First-principles data

Q: What does SevenNet-0 (machine-learned potential) give for Sr2HfFeO6 [Fm-3m] (+0.8% biaxial strain in the (001) plane)?
A: The volume is 13 Å³/atom.

Task: estimate the SevenNet-0 (machine-learned potential) result for Pt2Si [P63/mmc] (remark: doubtful: it relaxed to a cell whose proportions differ from the given one's by over 8%).
Answer: volume 15 Å³/atom
As measured, Pt2Si (I4/mmm) has a volume of 15.49 Å³/atom (diffraction).

Q: What does DFT-r2SCAN give for Ag2PtF6 [P-3m1]?
A: The volume is 13 Å³/atom.

Q: What does MACE-MPA-0 (machine-learned potential) give for BaSrTi2O6 [R3m] (under biaxial strain of -1.6% in the (0001) plane)?
A: The volume is 13 Å³/atom.

Q: What does DFT-PBE give for Hf3W3Ga2 [R32] (+1.5% biaxial strain in the (0001) plane)?
A: The volume is 18 Å³/atom.

Task: estimate the DFT-r2SCAN result for FeB-type TiSi [Pnma] (+1.2% biaxial strain in the (001) plane).
Answer: volume 15 Å³/atom

Task: estimate the DFT-PBE result for TiGeSi [P2] (at 12 GPa).
Answer: volume 14 Å³/atom

Task: estimate the PET-OMAD-S (machine-learned potential) result for Ta6NbC7 [Immm].
Answer: volume 11 Å³/atom

Task: estimate the DFT-PBE result for Sr2Mn17C3 [R-3m].
Answer: volume 12 Å³/atom

Q: What does DFT-PBEsol give for HfTiO4 [I41/a]?
A: The volume is 11 Å³/atom.

Q: What does DFT-PBE give for In3PAsSb [Imm2] (-0.75% biaxial strain in the (001) plane)?
A: The volume is 30 Å³/atom.

Q: What does PET-OMat-S (machine-learned potential) give for NbTi3Si4 [Pmmm] (+1.5% biaxial strain in the (001) plane)?
A: The volume is 15 Å³/atom.

Task: estimate the DFT-r2SCAN result for LuYAl2O6 [P4/mmm] (at 16 GPa).
Answer: volume 9 Å³/atom

Task: estimate the CHGNet 0.3.0 (machine-learned potential) result for PdNi3Ge2Si2 [Pm] (at 5 GPa).
Answer: volume 13 Å³/atom

Q: What does r2SCAN+rVV10 give for WC-type VN [P-6m2]?
A: The volume is 9 Å³/atom.
In experiments on VN (Fm-3m), the volume is 8.77 Å³/atom (diffraction).

Q: What does PET-OMat-S (machine-learned potential) give for Zr2WSiO8 [R3m]?
A: The volume is 27 Å³/atom.